DFT results

With vdW-DF2, we obtain for a neutral Zn vacancy (site 2 of 2) in SrPd2Zn (C2/m) (36-atom cell, from the pure elements) (remark: doubtful: it includes the strain energy of another functional's geometry) a ΔEf of 0.5 eV. With DFT (PBEsol), we obtain for neutral Au on the Zr site (Au_{Zr}) in tetragonal ZrRuAu2 (P4/mmm) (32-atom cell) (remark: doubtful) a DOS within ~0.4 eV of EF of 0.412 states/eV per atom. Calculations on monoclinic Y6Co3PdAu2C3 (C2/m) with r2SCAN meta-GGA yield a mean nearest-neighbour (NN) distance of palladium for a coordination number of 8 of 3.061 Å and a mean nearest-neighbour (NN) distance of gold for a coordination number of 8 of 3.083 Å. With r2SCAN meta-GGA, we obtain for neutral Bi on the Pd site (Bi_{Pd}) (site 1 of 4) in tetragonal HfPd9Bi2 (P4/mmm) (24-atom cell) a DOS within ~0.4 eV of EF of 0.653 states/eV per atom. With AM05, we obtain for a neutral Au vacancy (site 3 of 4) in Au4InSi (P-1) (36-atom cell) a DOS within ~0.4 eV of EF of 0.312 states/eV per atom. Calculations on a neutral As vacancy (site 3 of 4) in Ga2AlAs3 (R3) (48-atom cell) with HSE06 hybrid DFT (remark: doubtful) yield a theoretical largest Eg near the Fermi energy of 1.287 eV, a net magnetic moment of the simulation cell (spin only) of 0.250 μB and a maximum spin magnetic moment on a single atom of 0.022 μB. With HISS, we obtain for a (10-10) film of Ba2LaAg6 (about 7 Å thick ({11-20} on the underlying hexagonal axes), with Au for the outermost Ag) a work function φ of 2.8 eV. With HSE06 hybrid DFT, we obtain for the neutral In vacancy (V_{In}) (site 1 of 2) in rhombohedral YIn3Te4 (R-3m) (32-atom cell) a DOS within ~0.4 eV of EF of 0.244 states/eV per atom. Calculations on monoclinic HPbOI (C2/m) with DFT-LDA yield a volume per atom of 20 Å³ per atom. Measurements on HPbOI (Pnma) find a volume of 21.56 Å³/atom (diffraction). Calculations on Ta substituting for Sn (site 4 of 4) in Sn4S6SeTe (P3m1) (1 in 16) with PET-OMAD-S (machine-learned potential) (remark: doubtful: it includes the strain energy of another functional's geometry) yield a ΔE_sub of -1.6 eV. With HSE06 hybrid DFT, we obtain for the (100) tetragonal Cs2ReFBr5 surface (I4mm) (7.5 Å film) (remark: not the ground state) a total magnetic moment per atom of 0.3 μB per atom. With SCAN+rVV10, we obtain for Ag6InAu (P4/mmm) a DOS within ~0.4 eV of EF of 0.278 states/eV per atom. With PET-OMat-S+D3(BJ) (machine-learned potential), we obtain for triclinic Cd2HgZnTe4 (P1) a volume per atom of 33 Å³ per atom. With DFT-LDA, we obtain for Bi substituting for Sn in Y3RhPd2Sn3 (P31m) (1 in 9) (remark: doubtful: it includes the strain energy of another functional's geometry) a ΔE_sub of 0.5 eV. With DFT (PBEsol), we obtain for rhombohedral Mn2Pd4InSn (R-3m) a cell length a of 4.465 Å and a c-axis length of 21.86 Å. With HSE06 hybrid DFT, we obtain for a neutral Pd vacancy in Pd4Au3Al (I4/mmm) (32-atom cell, from the pure elements) (remark: doubtful: it includes the strain energy of another functional's geometry) a ΔEf of 1.3 eV. With HISS, we obtain for the (110) surface of IrNi3CuAl5 (P4mm) (8.2 Å film) (remark: doubtful: it includes the strain energy of another functional's geometry) an E_surf of 1.8 J/m2. Calculations on monoclinic Ge3AsP2 (C2/m) with HSE06+D3(BJ) yield a theoretical minimum direct energy gap of 1.312 eV. With HSEsol, we obtain for trigonal RbNaHgF6 (P312) (remark: doubtful: the cells may differ in a second way, such as a distortion that only some of them made, so their differences needn't come from the stated change) a theoretical energy gap of 0.0 eV. Calculations on orthorhombic LaYSc2O6 (Pmn2_1) with r2SCAN meta-GGA yield a conduction-band effective mass of 1.84 m₀. Calculations on the (11-20) surface of LiO (P-6m2) (9.3 Å film) with DFT-LDA yield a conduction band minimum below the vacuum level of 2.5 eV. With HSE06 hybrid DFT, we obtain for orthorhombic LiCdTi2Al2Ga2 (Fmm2) a theoretical energy gap of 0.0 eV. With r2SCAN meta-GGA, we obtain for a neutral Ba vacancy in BaSrCoWO6 (F-43m) (40-atom cell) (remark: not the ground state) an average outward relaxation of the first-neighbor shell around the defect of 0.030 Å and a maximum host-atom displacement of 0.088 Å. Calculations on monoclinic PtPd3Ag2 (P2_1/m) with DFT (PBEsol) yield a volume per atom of 15 Å³ per atom.